Calculated properties

| formula | space group | system | observed | method | remark | result |
|---|---|---|---|---|---|---|
| lithium gold nitride (Li7Au2N3) | R-3m, rhombohedral | - | - | MACE-MPA-0+D3(BJ) (machine-learned potential) | - | B_0 83 GPa |
| zirconium niobium molybdenum carbide (Zr2NbMo2C5) | I4/mmm, tetragonal | - | - | PET-MAD-S 1.6 (machine-learned potential) | - | heat of formation -0.49 eV atom⁻¹ |
| BaVS3 | P63/mmc | +4.5% shear strain between [0001] and [1-100] | - | PBEsol | - | net magnetic moment μ 0.14 Bohr magnetons per atom |
| RuSe2 | Pa-3 | - | volume = 17.41 Å³/atom (diffraction) | SevenNet-l3i5 (machine-learned potential) | - | atomic volume 18.1 Å³ per atom |
| cadmium tin magnesium oxide (Cd2SnMgO4) | P4mm, tetragonal | under 2.5 GPa | - | PET-MAD-S 1.6 (machine-learned potential) | - | atomic volume 14.0 Å³ per atom |
| Ge2Ga2Te5 | P-3m1 | +3% biaxial strain in the (0001) plane | - | rev-vdW-DF2 | doubtful | near-Fermi-level density of states (DOS, window half-width ≈ 0.2 eV) 0.417 states/eV per atom; E_strain 9.871 meV/atom |
| LiNiO2 (lithium nickel dioxide) | P4/mmm, tetragonal | (110)-plane biaxial strain: -0.75% | - | SevenNet-0 (machine-learned potential) | - | E_strain 0.806 meV/atom; half-trace of the in-plane stress tensor (compression negative) -2.037 GPa |
| Fe-Co-Ni compound Fe2Co2Ni3 | I4mm, tetragonal | - | - | PET-OMat-S (machine-learned potential) | - | second-order elastic constant C44 112.3 GPa |
| CrF3 (chromic fluoride) | R-3c, rhombohedral | - | - | PBEsol | - | net magnetic moment μ 0.75 Bohr magnetons per atom |
| Ca2NBr (calcium nitride bromide) | R-3m, rhombohedral | - | - | PBEsol | - | theoretical E_g 2.31 eV |
| Ti-Co compound TiCo | Pm-3m, cubic | under 4 GPa | - | PBEsol | doubtful | near-Fermi-level density of states (DOS, window half-width ≈ 0.2 eV) 1.130 states/eV per atom; degree of spin polarisation around E_F 7.40 %; highest spin moment of any atom 0.650 Bohr magnetons; polarization-averaged intraband plasma energy 5.592 eV; direction-averaged resistivity scaling figure of merit (ρ_0λ) 6.232 10⁻¹⁶ Ω m² |
| vacancy-ordered double perovskite cesium titanium(IV) chloride | - | strained +1.5% in shear between [110] and [001] | - | PBEsol | - | E_strain 0.160 meV/atom; shear stress 0.114 GPa |
| tin platinum selenide (SnPtSe4) | P2/m, monoclinic | (100)-plane biaxial strain: +0.5% | - | r²SCAN+D3(BJ) | - | lattice parameter a 5.717 Å; length of lattice vector b 3.800 Å; c 6.550 Å; D_calc 7.350 g/cc; ⟨d_NN⟩ 2.556 Å; smallest first-neighbour distance of tin 2.680 Å |
| Pt3CoGe2Si2 | Pm, monoclinic | - | - | PET-OMat-S (machine-learned potential) | - | heat of formation -0.52 eV atom⁻¹ |
| magnesium zinc oxide (MgZn2O3) | Cmc2_1, orthorhombic | Cmc21-ordered, unlike-pair fraction 33% | - | PBE+D3(BJ) | doubtful: it includes the strain energy of another functional's geometry | heat of formation -1.80 eV atom⁻¹ |
| W-Ag compound W3Ag | P2/m, monoclinic | under 2.5 GPa | - | PBE | - | atomic volume 16.3 Å³ per atom |